Calculated properties

We ran HSE06 hybrid DFT on a sheet of HfSnPtSe6 and found that its calculated maximum gap around the Fermi energy is 1.604 eV and its calculated occupied-unoccupied gap is 1.604 eV.
We ran RS-DDH on La2YLuO6 in R3 and found that its calculated maximum gap around the Fermi energy is 6.100 eV and its calculated occupied-unoccupied gap is 6.100 eV.
When a substitutional Pb impurity at the Li site in Li2VF6 in P4_2/mnm (1 in 8) is calculated with PBE0 (remark: doubtful), the calculated maximum gap around the Fermi energy is 2.109 eV.
When a substitutional Re impurity at the Zr site in scheelite-type zirconium silicate (1 in 8) is calculated with HSE06 hybrid DFT (remark: doubtful), the calculated maximum gap around the Fermi energy is 2.868 eV. In the lab, undoped ZrSiO4 (I41/amd) shows a band gap of 7.1 eV (estimate from synchrotron-excited luminescence spectra).